tetragonal LaOF: theory against experiment

Lattice constant a: calculated: PBE 4.033 Å; r2SCAN 4.077 Å; PBEsol 4.037 Å | lab: 4.091 Å (tetragonal, powder, phase in 20% SrO/LaF3 catalyst, XRD); 4.08 Å (γ (tetragonal), 298 K, powder X-ray diffraction)
Lattice constant c: calculated: r2SCAN 5.826 Å; PBEsol 5.773 Å; PBE 6.015 Å | lab: 5.852 Å (γ, PbFCl type); 5.837 Å (tetragonal, powder, phase in 20% SrO/LaF3 catalyst, XRD); 5.798 Å (γ (tetragonal), 298 K, powder X-ray diffraction); 5.836 Å (β)
Volume: calculated: PBE 16.36 Å³/atom; PBEsol+U 15.72 Å³/atom; SCAN+rVV10 15.87 Å³/atom; SevenNet-0 (machine-learned potential) 16.37 Å³/atom; HSE06 16.1 Å³/atom; r2SCAN0 15.99 Å³/atom; LAK 16.25 Å³/atom; PBEsol 15.69 Å³/atom; r2SCAN 16.14 Å³/atom; LDA 15.47 Å³/atom; PW91 16.24 Å³/atom; BLYP 16.94 Å³/atom; r2SCAN+rVV10 15.66 Å³/atom; PET-OMAD-S+D3(BJ) (machine-learned potential) 16.36 Å³/atom | lab: 16.32 Å³/atom (diffraction)